K6MgSi8 [Pa-3] | r2SCAN | density: 1.59 g/cm³ | energy above competing phases: 30 meV/atom | cohesive energy: 3.05 eV/atom
AgCrS2 [P63mc] | r2SCAN | largest atomic moment: 2.77 μB | magnetisation: 0.00 T | lead of parallel spins over the best other order: -4 meV per magnetic atom [measured: AgCrS2 (R3m): ordered moment = 2.66 μB (for Cr, at 1.5 K, by neutron diffraction, on a powder)]